CdZnSeTe [P3m1], +1.5% biaxial strain in the (11-20) plane | hybrid DFT (HSE06) | computed smallest direct gap 1.387 eV
NiZn4 [Im-3m] | DFT (r2SCAN) (remark: doubtful) | density of states within about 0.2 eV of the Fermi energy 0.237 states/eV per atom
AgCuAl2 [P2/m], +1.2% biaxial strain in the (001) plane | DFT (PBE) | softest optical mode frequency at q = 0 (negative if unstable) 95.49 cm^-1
ordered Ge0.1Si0.9 [R3m] | DFT (PBEsol) | formation enthalpy 0.00 eV/atom
SnSi5C6 [Cm], +1.5% uniaxial strain along [001] | GFN1-xTB (tight binding) | volume 11.7 Å³ per atom
ordered Zr0.5Ti0.5N [R-3m], +1% biaxial strain in the (0001) plane | DFT (PBEsol) | volume 10.7 Å³ per atom
Pb2ZrTiO6 [Fm-3m] | DFT (PBE) | hole effective mass (harmonic mean over directions) 0.470 m₀
LaScTa2O8 [P2] | DFT (r2SCAN) | volume 12.8 Å³ per atom
Zn4S2SeTe [P1], P1 order with 54% unlike pairs | DFT (PBE) | relative energy vs. Cm ordering 0.222 meV/atom
barium titanium oxide (BaTiO3) [P6_3/mmc] | DFT (PBE) | volume 15.2 Å³ per atom [experimental value: BaTiO3 (R3m): volume = 12.84 Å³/atom (diffraction)]
K2PdPbO4 [I-4m2] | SevenNet-0 (machine-learned potential) | softest optical mode frequency at q = 0 (negative if unstable) -248.9 cm^-1
AgAlOSe [Pmm2] | PBE+D3(BJ) | unit cell dimension a 2.906 Å | cell length b 5.196 Å | lattice constant c 6.313 Å | density 4.004 g cm⁻³ | mean distance to the closest neighbouring atom 2.168 Å | minimum first-shell coordination distance d_min of Ag 2.624 Å
lithium ferrophosphate (LiFePO4) [Fdd2] | DFT (PBEsol) | largest on-site spin moment 3.566 μ_B | energy relative to the Pnma phase 48.93 meV/atom [experimental value: LiFePO4 (Pnma): ordered moment = 4.09 μB (for Fe)]
CuGaOSe [P3m1], on the lattice of CuGaOTe | SCAN | computed band-gap energy 0.00 eV
RbLiTaNbO6 [R3m] | DFT (LDA) | formation enthalpy -2.85 eV/atom
ordered WS1.5Se0.5 [Cm], at 3 GPa | PBE+D3(BJ) | maximum first-shell bond length around tungsten 2.520 Å | volume strain ε_V -4.712 %
Rb5PI2 [P4/mmm], at 1 GPa | PBE+D3(BJ) | volume 49.2 Å³ per atom
edgarbaileyite (Hg6Si2O7), +0.5% uniaxial strain along [010] | DFT (PBEsol) | CBM effective mass 0.43 m₀
Ni2MnTl [Fm-3m] | PET-OMat-S (machine-learned potential) | formation enthalpy 0.15 eV/atom
pyrochlore lead pyrotantalate [Fd-3m] | RPBE | computed band-gap energy 1.68 eV
MnFePtPd [P4mm] | r²SCAN+rVV10 (remark: not the ground state) | computed band-gap energy 0.00 eV
Al4N3As [P3m1], on the lattice of Al4N3P | r²SCAN+D3(BJ) (remark: doubtful: a control may not isolate what it is meant to, or may not be quite as described) | density of states within about 0.4 eV of the Fermi energy 0.148 states/eV per atom
ZrTaNb2N4 [P3m1] | PET-MAD-S 1.6 (machine-learned potential) (remark: without LO-TO splitting) | maximum zone-center phonon frequency (no LO-TO splitting) 705 cm^-1
Li2NiAlO4 [C2/m], +1.5% biaxial strain in the (001) plane | DFT (PBEsol) | volume 8.3 Å³ per atom